Q: What does PET-OMAD-S+D3(BJ) (machine-learned potential) give for β-cristobalite SiO2 (I-42d, no. 122)?
A: The average volume per atom is 14.4 Å^3/atom.
Experiment gives SiO2 (P3221) a volume of 12.58 Å³/atom (298 K, diffraction).

Q: What does PET-MAD-S 1.6 (machine-learned potential) give for InCu2Sb (P-6m2, no. 187)?
A: The lowest zone-centre optic mode frequency (negative when imaginary) is 98.51 cm-1.

Q: What does DFT (PBEsol) give for body-centered cubic Ta?
A: The lattice parameter a is 3.280 Å, the calculated density is 17.03 g/cm³, the ⟨dNN⟩ is 2.840 Å and the mean interatomic distance between tantalum and its 8 nearest neighbouring atoms is 2.840 Å.
As measured, Ta (Im-3m) has a = 3.298 Å (bcc, 298 K, X-ray diffraction) and a density of 16.6 g/cm³ (bulk).

Q: What does DFT (r2SCAN) give for fcc Ir (Fm-3m) (-1.5% biaxial strain in the (001) plane)?
A: The phonon resistivity ρph perpendicular to c at room temperature is 4.378 micro-ohm cm, the phonon-limited resistivity along the c axis at room temperature is 4.213 micro-ohm cm, the electron-phonon coupling constant λ is 0.411 and the mean free path le of conduction electrons at room temperature is 9.157 nm.
Experimentally, unstrained Ir (Fm-3m) has a resistivity of 5.3 μΩ cm (293 K) and an electron–phonon coupling constant of 0.34 (by McMillan's formula, inverted McMillan formula from Tc and the Debye temperature). Experimentally, unstrained Ir (fcc, Fm-3m) has a resistivity of 5.3 μΩ cm (273 K).

Q: What does DFT (PBEsol) give for BaZn2Si2 (I4/mmm, no. 139)?
A: The mean density of states in a window of roughly ±0.2 eV centred on EF is 0.185 states/eV per atom, the modulus of rigidity (Hill average) is 52.21 GPa, the E_Hill is 125.8 GPa, the stiffness matrix element C11 is 128.1 GPa, the stiffness matrix element C12 is 34.60 GPa and the stiffness matrix element C13 is 47.19 GPa.

Task: estimate the SevenNet-0 (machine-learned potential) result for MgZnO2 (I41/amd, no. 141).
Answer: average volume per atom 9.9 Å^3/atom

Task: estimate the LDA (VWN) result for BaAlGeH (P3m1, no. 156) ((0001)-plane biaxial strain: +1%).
Answer: calculated energy band gap 0.61 eV

Task: estimate the DFT (PBEsol) result for tetragonal SrWO4.
Answer: modulus of rigidity (Hill average) 31.99 GPa, E_Hill 83.53 GPa, stiffness matrix element C11 120.3 GPa, stiffness matrix element C12 64.68 GPa and stiffness matrix element C13 44.09 GPa